At the MACE-MPA-0 (machine-learned potential) level, RuGa3C4 (Immm) shows a volume of 11.0 Å³ per atom. At the DFT (PBEsol) level, Al6NbCo (C2/m) shows a density of states within about 0.2 eV of the Fermi level of 0.433 states/eV per atom. At the r2SCAN meta-GGA level, BaHfInSi2 (Cmmm) (at 1.5 GPa) shows a density of states within about 0.2 eV of the Fermi level of 0.350 states/eV per atom. According to PET-OMat-S (machine-learned potential), Heusler MnNi2Ge (Fm-3m) has a formation energy of -0.24 eV per atom. According to MACE-MPA-0 (machine-learned potential), a free-standing 2D crystal of CoC2N2S2 (uniaxial strain εyy = +3%, y in-plane and ⊥ shortest lattice vector) has a lowest optical phonon at the zone centre (negative if imaginary) of 155.9 cm⁻¹. Experimentally, HfSe2 (P-3m1) has a smallest direct gap of 2.02 eV (1T, reflectivity). At the HSE06 hybrid DFT level, CdI2-type hafnium diselenide shows a calculated smallest direct gap of 2.131 eV. According to DFT (PBEsol), ordered Sc0.5In0.5N (R-3m) (-0.75% (0001) biaxial strain) has a volume of 11.8 Å³ per atom. According to DFT-LDA, ZrSrN2 (R-3m) (-0.8% (0001) biaxial strain) has a volume of 13.7 Å³ per atom. Experimentally, unstrained BAs (zincblende, F-43m) has a band gap of 1.82 eV. According to HSE06@PBE, cubic BAs (F-43m) (+1% biaxial strain in the (001) plane, other dimensions held) has a calculated band gap of 1.72 eV. According to DFT (PBE), RhPbSrO4 (I4mm) (remark: doubtful: it includes the strain energy of another functional's geometry) has a formation energy of -1.38 eV per atom. According to DFT-LDA, MnCdS2 (Cm) (uniaxially strained by -1.2% along [100]) has a hole mass (harmonic mean over directions) of 0.827 m_e, a largest spin moment on one atom of 4.399 μB, an energy relative to the unstrained cell of 0.500 meV/atom and a uniaxial stress, positive in tension of -0.601 GPa. At the PET-MAD-S 1.6 (machine-learned potential) level, Cu3SbS4 (I-43m) shows a lowest optical phonon at the zone centre (negative if imaginary) of -88.19 cm⁻¹. According to SevenNet-l3i5 (machine-learned potential), Zn2MnO3 (Cm) has a bulk modulus of 107 GPa. At the revTPSS level, BiTl (R-3m) shows a density of states within about 0.2 eV of the Fermi level of 0.596 states/eV per atom. At the DFT (PBEsol) level, NiCo3Si8 (C2/m) shows a lattice constant a of 12.50 Å, a lattice constant b of 3.762 Å, a lattice constant c of 6.514 Å, a density of 5.068 g/cm³, a mean distance to the nearest neighbour of 2.294 Å and a β of the conventional cell of 100.1 °. At the PET-OMAD-S (machine-learned potential) level, NbTaCN (Cm) (remark: without LO-TO splitting) shows a highest zone-center phonon frequency of 597 cm⁻¹. At the r2SCAN meta-GGA level, beta-AuTi3 (Pm-3n) (+0.8% (001) biaxial strain) shows a density of 8.498 g/cm³, a mean distance to the nearest neighbour of 2.620 Å, a shortest distance from Ti to its first shell of neighbours of 2.530 Å, a longest distance from Ti to its first shell of neighbours of 3.135 Å and a strain normal to the (001) plane of -0.540 %. According to LDA (VWN), CuKH3 (Pm-3m) (remark: doubtful) has a density of states within about 0.2 eV of the Fermi level of 0.140 states/eV per atom. According to DFT (PBE), ZrGeSi4N8 (R3m) (-1% (11-20) biaxial strain) has a calculated band gap of 1.36 eV. According to DFT (PBE), SnSi7 (Pmm2) has a formation energy of 0.07 eV per atom. According to rev-vdW-DF2, CuW (P4/mmm) (-3% (001) biaxial strain) has a lowest optical phonon at the zone centre (negative if imaginary) of 125.1 cm⁻¹. At the DFT (PBEsol) level, ordered Mg0.75Cd0.25O (Pm-3m) (-2% (001) biaxial strain) shows a density of 4.992 g/cm³, a mean distance to the nearest neighbour of 2.154 Å, a shortest distance from O to its first shell of neighbours of 2.154 Å, a longest distance from O to its first shell of neighbours of 2.235 Å and a strain normal to the (001) plane of 1.685 %. At the PBE+D3(BJ) level, In6Se5S (Cm) shows a formation energy of -0.50 eV per atom. According to DFT (PBE), Bi2Sr4PN (Amm2) has a volume of 31.4 Å³ per atom. According to LAK, spinel VMg2O4 (antiferromagnetic order between adjacent (001) planes) has a largest spin moment on one atom of 0.993 μB. According to r2SCAN meta-GGA, V2Nb2CN3 (Imm2) (uniaxially strained by -3% along [001]) has a density of states within about 0.2 eV of the Fermi level of 0.473 states/eV per atom, an energy relative to the unstrained cell of 13.00 meV/atom and a uniaxial stress, positive in tension of -14.04 GPa. At the SevenNet-l3i5+D3(BJ) (machine-learned potential) level, Mg2SiCO6 (R32) shows a volume of 10.1 Å³ per atom. According to PET-OMAD-S (machine-learned potential), InCu3O2 (R-3m) (at 7.5 GPa) (remark: without LO-TO splitting) has a highest zone-center phonon frequency of 595 cm⁻¹. When MoO3 (orthorhombic alpha-MoO3, Pnma) is measured, the smallest direct gap is 3.2 eV (nanostructure, diffuse reflectance spectroscopy). At the HSE06@PBE level, ε-molybdenum trioxide (under uniaxial strain of +1% in the [010] direction, other dimensions fixed) shows a calculated smallest direct gap of 4.216 eV. As measured, unstrained AlAs (F-43m) has a volume of 22.67 Å³/atom (diffraction). According to GFN1-xTB (tight binding), WZ aluminum arsenide (+3% (0001) biaxial strain) has a volume of 22.7 Å³ per atom. At the DFT (PBE) level, Sc4YN5 (Immm) (-3% (100) biaxial strain) shows a longest distance from Sc to its first shell of neighbours of 2.316 Å and a strain normal to the (100) plane of 1.536 %. When In (I4/mmm) is measured, the volume is 25.49 Å³/atom (diffraction). According to PET-MAD-S 1.6 (machine-learned potential), fcc indium has a volume of 26.0 Å³ per atom.